Computed values

According to DFT (PBEsol), L12 lanthanum tristannide (remark: doubtful) has an average band velocity magnitude at EF of 6.288 10⁵ m/s.
At the DFT-LDA level, MnNi₃ intermetallic [#221] ((110) plane strained biaxially by +1.6%) shows an average band velocity magnitude at EF of 1.917 10⁵ m/s, a spin polarisation in the vicinity of the Fermi level of 18.37 %, a largest on-site spin moment of 2.773 Bohr magnetons, a ΔE vs. the undeformed cell of 7.111 meV per atom and a mean biaxial stress (tension positive) of 6.875 GPa. Experiment gives unstrained MnNi3 (Pm-3m) an ordered moment of 3.5 μB (for Mn, roughly).
At the DFT-LDA level, titanium disulfide (TiS₂) [#164] ((0001) plane strained biaxially by +0.5%) shows an average band velocity magnitude at EF of 3.452 10⁵ m/s, a ΔE vs. the undeformed cell of 0.492 meV per atom and a mean biaxial stress (tension positive) of 0.926 GPa.
At the DFT (PBEsol) level, ZrN [P63/mmc] (remark: doubtful) shows an average band velocity magnitude at EF of 4.612 10⁵ m/s.